face-centered cubic Pd by GGA-PBE -> density of states within about 0.2 eV of the Fermi level 2.241 states/eV per atom, mean Fermi velocity 2.740 10⁵ m/s, shear modulus (Hill average) 43.93 GPa, Young's modulus (Hill average) 121.3 GPa, elastic constant C11 202.5 GPa, elastic constant C12 153.2 GPa; vs measured: shear modulus = 44.1 GPa (polycrystal, 293 K), Young's modulus = 124 GPa (fcc), C11 = 227.1 GPa (cubic, single crystal), C12 = 176.04 GPa (single crystal, 300 K)
titanium antimonide TiSb2 [I4/mcm] by vdW-DF2 (remark: doubtful) -> density of states within about 0.2 eV of the Fermi level 0.355 states/eV per atom
CsCl-type AlRu by GGA-PBEsol -> density of states within about 0.2 eV of the Fermi level 0.778 states/eV per atom, mean Fermi velocity 5.671 10⁵ m/s, shear modulus (Hill average) 115.5 GPa, Young's modulus (Hill average) 295.0 GPa, elastic constant C11 340.1 GPa, elastic constant C12 160.8 GPa; vs measured: shear modulus = 106 GPa (polycrystal, experimental column of Table 8), Young's modulus = 267 GPa
intermetallic AgRu3 [I4/mmm] by GGA-PBEsol -> density of states within about 0.2 eV of the Fermi level 1.280 states/eV per atom, mean Fermi velocity 3.701 10⁵ m/s, shear modulus (Hill average) 131.8 GPa, Young's modulus (Hill average) 340.7 GPa, elastic constant C11 393.3 GPa, elastic constant C12 222.4 GPa
intermetallic TaNb2 [Fd-3m], keeping the TaV2 lattice by r²SCAN -> density of states within about 0.2 eV of the Fermi level 0.480 states/eV per atom, Drude plasma energy (mean over directions) 5.216 eV, resistivity times mean free path, ρλ (mean over directions) 12.14 10⁻¹⁶ Ω m²
intermetallic AlCu [R-3m] by LDA -> density of states within about 0.2 eV of the Fermi level 0.304 states/eV per atom, mean Fermi velocity 9.684 10⁵ m/s, Drude plasma energy (mean over directions) 8.506 eV, Drude plasma energy (in the basal plane) 8.930 eV, Drude plasma energy (along c) 7.587 eV, resistivity times mean free path, ρλ (mean over directions) 7.333 10⁻¹⁶ Ω m²
tantalum tungsten nitride TaW2N3 [P-62m] by AM05 (remark: doubtful) -> density of states within about 0.2 eV of the Fermi level 0.453 states/eV per atom
body-centered tetragonal In, +1.5% isotropic strain within the (110) plane by PBE+D4 -> density of states within about 0.2 eV of the Fermi level 0.431 states/eV per atom, mean Fermi velocity 15.27 10⁵ m/s, Drude plasma energy (mean over directions) 10.39 eV, resistivity times mean free path, ρλ (mean over directions) 7.367 10⁻¹⁶ Ω m², mean in-plane stress, positive in tension -0.152 GPa; vs measured: unstrained In (I4/mmm): plasma energy = 10.9 eV (unrestricted Drude plus two-Lorentz fit)
MoRuCo2 [P4/mmm] by GGA-PBEsol -> density of states within about 0.2 eV of the Fermi level 0.847 states/eV per atom, mean Fermi velocity 3.294 10⁵ m/s, shear modulus (Hill average) 168.6 GPa, Young's modulus (Hill average) 426.5 GPa, elastic constant C11 458.4 GPa, elastic constant C12 253.9 GPa
W [P6/mmm] by GGA-PBEsol -> density of states within about 0.2 eV of the Fermi level 1.279 states/eV per atom, mean Fermi velocity 3.796 10⁵ m/s, Drude plasma energy (mean over directions) 6.712 eV, Drude plasma energy (in the basal plane) 5.552 eV, Drude plasma energy (along c) 8.573 eV, resistivity times mean free path, ρλ (mean over directions) 5.420 10⁻¹⁶ Ω m²; vs measured: W (Im-3m): plasma energy = 6.41 eV (Drude fit by eye to infrared optical constants), plasma energy = 7 eV (infrared surface-wave interferometry), plasma energy = 6.2 eV (295 K, Drude fit), product of resistivity and mean free path = 10.1 10⁻¹⁶ Ω m² (film, by Fuchs' model, Fuchs-Sondheimer fit of resistivity against thickness)
intermetallic RhPtAgAl3 [P4mm], keeping the RhPtNiAl3 lattice by r²SCAN -> density of states within about 0.2 eV of the Fermi level 0.334 states/eV per atom
hcp Y [P63/mmc] by GGA-PBEsol -> density of states within about 0.2 eV of the Fermi level 1.943 states/eV per atom, mean Fermi velocity 2.592 10⁵ m/s, shear modulus (Hill average) 26.69 GPa, Young's modulus (Hill average) 66.15 GPa, elastic constant C11 76.82 GPa, elastic constant C12 23.56 GPa; vs measured: shear modulus = 25.8 GPa (hcp), Young's modulus = 63.6 GPa (hcp), C11 = 77.9 GPa, C12 = 28.5 GPa (hcp, single crystal, 350 K)